DFT results

rock-salt rubidium chloride (No. 225) by PBE+D3 (remark: without LO-TO splitting) → top zone-centre optical mode 115 cm-1 [measured: RbCl (Fm-3m): highest zone-centre phonon = 118 cm⁻¹ (film, far-infrared transmission)]
Ba2CuTeO6 (No. 12) by LAK (remark: without LO-TO splitting) → top zone-centre optical mode 712 cm-1
ilmenite-type manganese metatitanate by rev-vdW-DF2 (remark: without LO-TO splitting) → top zone-centre optical mode 628 cm-1 [measured: highest zone-centre phonon = 684 cm⁻¹ (ilmenite, ceramic, 300 K, Raman spectroscopy)]
bismuthinite (bismuth sulphide) by DFT (r2SCAN) (remark: without LO-TO splitting) → top zone-centre optical mode 305 cm-1
layered lithium cobalt dioxide (No. 166) by revPBE+D3 (remark: without LO-TO splitting) → top zone-centre optical mode 591 cm-1 [measured: highest zone-centre phonon = 595 cm⁻¹ (rhombohedral layered, Raman spectroscopy)]
rubidium iron molybdate (No. 164) by BLYP (remark: without LO-TO splitting) → top zone-centre optical mode 909 cm-1
zinc-blende copper monochloride (No. 216) by BLYP (remark: without LO-TO splitting) → top zone-centre optical mode 101 cm-1 [measured: highest zone-centre phonon = 166 cm⁻¹ (4.2 K, inelastic neutron scattering)]
Ta2AlC MAX phase (P63/mmc) by DFT (PBE) (remark: without LO-TO splitting) → top zone-centre optical mode 660 cm-1
CsCl-type TlBr (Pm-3m) by AM05 (remark: without LO-TO splitting) → top zone-centre optical mode 23 cm-1 [measured: zone-centre TO phonon = 43 cm⁻¹ (table mostly at 300 K)]
K3SbS4 (Cmc21) by RPBE (remark: without LO-TO splitting) → top zone-centre optical mode 357 cm-1 [measured: highest zone-centre phonon = 390 cm⁻¹ (powder, Raman)]
neodymium orthovanadate (No. 141) by revPBE+D3 (remark: without LO-TO splitting) → top zone-centre optical mode 876 cm-1 [measured: highest zone-centre phonon = 871 cm⁻¹ (Raman)]
ytterbium(II) telluride (No. 225) by BEEF-vdW (remark: without LO-TO splitting) → top zone-centre optical mode 98 cm-1 [measured: zone-centre TO phonon = 98 cm⁻¹ (IR)]
delafossite copper(I) ferrite by PET-OMat, harmonic, on a structure that the potential relaxed and DFT didn't (remark: without LO-TO splitting) → top zone-centre optical mode 648 cm-1 [measured: highest zone-centre phonon = 692 cm⁻¹ (delafossite 3R rhombohedral, single crystal, 300 K, polarized micro-Raman)]
RbCoF3 (Pm-3m) by HSEsol (remark: without LO-TO splitting) → top zone-centre optical mode 394 cm-1 [measured: highest zone-centre phonon = 372.6 cm⁻¹ (infrared reflectivity fit)]
scheelite-type calcium wolframate by revTPSS (remark: without LO-TO splitting) → top zone-centre optical mode 905 cm-1 [measured: highest zone-centre phonon = 910 cm⁻¹ (spontaneous Raman)]
trippkeite copper(II) metaarsenite by RPBE (remark: it relaxed far from the starting structure; without LO-TO splitting) → top zone-centre optical mode 730 cm-1 [measured: highest zone-centre phonon = 806.4 cm⁻¹ (tetragonal trippkeite (schafarzikite type), 295 K, Raman spectroscopy)]
CdSiP2 (I-42d) by BLYP (remark: without LO-TO splitting) → top zone-centre optical mode 426 cm-1
cubic ZrO2 (Fm-3m) by rev-vdW-DF2 (remark: without LO-TO splitting) → top zone-centre optical mode 563 cm-1 [measured: ZrO2 (monoclinic, P21/c): highest zone-centre phonon = 753 cm⁻¹ (powder, Raman spectroscopy)]
manganese tungsten oxide (No. 13) by PBEsol, harmonic, on the crystal relaxed again in that (remark: without LO-TO splitting) → top zone-centre optical mode 779 cm-1 [measured: highest zone-centre phonon = 885 cm⁻¹ (Raman and IR spectroscopy)]
alpha-molybdic anhydride (No. 62) by revPBE (remark: it relaxed far from the starting structure; without LO-TO splitting) → top zone-centre optical mode 1017 cm-1 [measured: highest zone-centre phonon = 995 cm⁻¹ (α, orthorhombic, powder, Raman-active modes only, Raman scattering)]
covellite copper(II) sulphide by vdW-DF2 (remark: without LO-TO splitting) → top zone-centre optical mode 376 cm-1 [measured: CuS (hexagonal covellite, P63/mmc): highest zone-centre phonon = 474.6 cm⁻¹ (powder, nanostructure, Raman spectroscopy)]
spinel zinc chromite by r²SCAN+D4 (remark: without LO-TO splitting) → top zone-centre optical mode 692 cm-1 [measured: highest zone-centre phonon = 688 cm⁻¹ (cubic spinel, single crystal, 300 K, Raman scattering)]
muriate of potash by vdW-DF-cx (remark: without LO-TO splitting) → top zone-centre optical mode 139 cm-1 [measured: highest zone-centre phonon = 145.4 cm⁻¹]
rock-salt CaSe (Fm-3m) by optB86b-vdW (remark: without LO-TO splitting) → top zone-centre optical mode 183 cm-1 [measured: highest zone-centre phonon = 168 cm⁻¹ (single crystal, infrared reflection)]
magnetoplumbite-type SrM by r²SCAN+U, harmonic (remark: without LO-TO splitting) → top zone-centre optical mode 730 cm-1 [measured: SrFe12O19 (hexagonal M-type hexaferrite, P63/mmc): highest zone-centre phonon = 734 cm⁻¹ (film, 300 K, Raman)]
indium monoarsenide by hybrid DFT (HSE06) (remark: without LO-TO splitting) → top zone-centre optical mode 213 cm-1 [measured: highest zone-centre phonon = 216.3 cm⁻¹ (Raman line scan)]
disodium trititanate (No. 11) by LAK (remark: without LO-TO splitting) → top zone-centre optical mode 909 cm-1
scheelite-type barium tungsten oxide (No. 88) by PBEsol, harmonic, on the crystal relaxed again in that (remark: without LO-TO splitting) → top zone-centre optical mode 920 cm-1 [measured: highest zone-centre phonon = 924 cm⁻¹ (scheelite, tetragonal, powder, Raman)]
rock-salt RbBr (Fm-3m) by DFT (PBEsol) (remark: without LO-TO splitting) → top zone-centre optical mode 85 cm-1 [measured: RbBr (Fm-3m): highest zone-centre phonon = 88 cm⁻¹ (film, far-infrared transmission)]
dicesium tin hexaiodide double perovskite by optB88-vdW (remark: without LO-TO splitting) → top zone-centre optical mode 149 cm-1
cubic dimagnesium silicide by DFT (PBE) (remark: without LO-TO splitting) → top zone-centre optical mode 272 cm-1 [measured: highest zone-centre phonon = 266.9 cm⁻¹ (300 K, infrared-active TO mode)]
EuPd2Si2 (No. 139) by PBE0 (remark: without LO-TO splitting) → top zone-centre optical mode 380 cm-1 [measured: highest zone-centre phonon = 339 cm⁻¹ (tetragonal ThCr2Si2-type, single crystal, 300 K, Raman scattering)]